Calculated properties

| Compound | Space group | System | Theory | Remark | Result | measured |
|---|---|---|---|---|---|---|
| half-Heusler HfNiSi | - | under biaxial strain of -3% in the (001) plane | SevenNet-0 (machine-learned potential) | - | volume 15.8 Å³/atom | - |
| Ta5CB4 | #166 | 3 GPa | PBE | - | density of states within about 0.2 eV of the Fermi level 0.228 states/eV per atom | - |
| TlTaS3 | Pnma | +2.25% uniaxial strain along [100] | r²SCAN | - | lattice constant a 9.535 Å; lattice constant b 3.518 Å; lattice constant c 14.26 Å; density 6.685 g/cm³; mean distance to the nearest neighbour 2.513 Å; shortest distance from S to its first shell of neighbours 2.240 Å | TlTaS3 (Pnma): a = 9.228, b = 3.503, c = 14.209 Å (diffraction, on the paper's own axes) |
| Fe4Co3Ni | #25 | under biaxial strain of +1% in the (010) plane | PBEsol | - | lattice constant a 2.500 Å; lattice constant b 8.167 Å; lattice constant c 4.292 Å; density 8.695 g/cm³; mean distance to the nearest neighbour 2.456 Å; shortest distance from Ni to its first shell of neighbours 2.443 Å | - |
| LaLuO3 | #156 | uniaxial strain ∥ [0001]: -1.6% | HSE06@PBE | - | theoretical band gap 5.98 eV | unstrained LaLuO3 (perovskite, Pnma): optical gap = 5.6 eV |
| ordered Sn0.25Si0.75O2 | #12 | uniaxial strain ∥ [010]: -2% | PET-MAD-S 1.6 (machine-learned potential) | - | volume 8.7 Å³/atom | - |
| Co3PbN | #221 | - | PBE | doubtful | formation energy 0.28 eV/atom | - |
| Sr2CaTeO6 | C2/m | - | PBEsol | - | formation energy -2.50 eV/atom | - |
| CaMnBi2 | #129 | under biaxial strain of +1.2% in the (100) plane | LDA | - | density of states within about 0.2 eV of the Fermi level 0.294 states/eV per atom; largest spin moment on one atom 4.146 μB | unstrained CaMnBi2 (P4/nmm): ordered moment = 3.68 μB (single crystal, for Mn, 50 K, single-crystal neutron diffraction) |
| NaFeAs | P4/nmm | -1% biaxial strain in the (001) plane | PBE | - | lattice constant a 3.915 Å; lattice constant c 7.048 Å; density 4.727 g/cm³; mean distance to the nearest neighbour 2.584 Å; shortest distance from Na to its first shell of neighbours 2.979 Å; longest distance from Na to its first shell of neighbours 3.218 Å | unstrained NaFeAs (P4/nmm): a = 3.955, c = 7.052 Å (298 K, powder X-ray diffraction) |
| GaAl4BN6 | #8 | - | PET-OMat-S (machine-learned potential) | without LO-TO splitting | highest zone-center phonon 899 cm-1 | - |
| YSc5N6 | #164 | - | PET-OMAD-S (machine-learned potential) | - | lowest optical phonon at the zone centre (negative if imaginary) 103.3 cm⁻¹ | - |
| ordered Hg0.5Zn0.5Se | #156 | - | PBEsol | - | lattice constant a 4.145 Å; lattice constant c 6.876 Å; density 6.880 g/cm³; mean distance to the nearest neighbour 2.503 Å; shortest distance from Se to its first shell of neighbours 2.442 Å; longest distance from Se to its first shell of neighbours 2.628 Å | - |
| TaWSi4 | #65 | - | r2SCAN+rVV10 | doubtful: it includes the strain energy of another functional's geometry | formation energy -0.36 eV/atom | - |
| HfGeO4 | I41/a | -1.5% biaxial strain in the (001) plane | PBEsol | - | lattice constant a 4.770 Å; lattice constant c 10.57 Å; density 8.702 g/cm³; mean distance to the nearest neighbour 1.822 Å; shortest distance from Ge to its first shell of neighbours 1.769 Å; longest distance from Ge to its first shell of neighbours 1.769 Å | unstrained HfGeO4 (scheelite, I41/a): a = 4.85, c = 10.5 Å |
| Ca2GaSn | Amm2 | - | rev-vdW-DF2 | - | volume 28.8 Å³/atom | - |